Calculated properties

dicobalt boride (I4/mcm, no. 140), -0.5% uniaxial deformation along [110] | PBEsol | a-axis lattice constant: 4.894 Å | c lattice constant: 4.191 Å | ρ: 8.515 g/cm^3 | mean distance to the closest neighbouring atom: 2.100 Å | shortest Co–neighbor distance in the first coordination shell: 2.099 Å | maximum first-shell Co–neighbour separation r_max: 2.657 Å [measured: unstrained Co2B (tetragonal I4/mcm): a = 4.997, c = 4.213 Å (0 K); unstrained Co2B (tetragonal, I4/mcm): density 8.05 g/cm³]